Calculated properties

At the r2SCAN level, a C-on-As substitution (site 2 of 2) in In7P2As2Sb3 [Cm] (site fraction 1/6) shows a substitution energy E_sub of 3.46 eV.
According to HSE06, the (11-20) facet of Zn2CaSrSi2 [P-3m1] (4.2 Å thick layer) (remark: doubtful: it includes the strain energy of another functional's geometry) has a surface energy per unit area of 0.98 J/m².
At the r2SCAN level, MoCuO4 [Cmcm] shows a volume per atom of 12.8 Å^3/atom. In experiments on MoCuO4 (P-1), the volume is 12.68 Å³/atom (diffraction).
According to r²SCAN+SOC, a neutral Ti antisite on the Hf site (site 1 of 3) in TiHf5N6 [P-6m2] (48-site supercell, all Δμ = 0 relative to the elemental phases) (remark: doubtful: it includes the strain energy of another functional's geometry) has a defect formation energy of 0.24 eV.
At the PET-OMat-S (machine-learned potential) level, WMn2Ga [P4/mmm] shows an enthalpy of formation of -0.09 eV/atom.
At the PBEsol level, an In-on-Nb substitution in NbO [Pm-3m] (site fraction 1/12) shows a DOS near EF (about ±0.4 eV) of 0.367 states/eV per atom.
According to B3LYP, an Au-on-Ni substitution in WNiO4 [P2/c] (site fraction 1/4) (remark: not the ground state) has a calculated energy separation between the highest filled and lowest empty states of 1.495 eV, a net spin magnetic moment per cell of 7 μB and a largest local spin magnetic moment μ_spin of 1.742 μB.
According to r²SCAN-L, Ga2InTeSSe [Cm] (remark: doubtful: it includes the strain energy of another functional's geometry) has an enthalpy of formation of -0.55 eV/atom.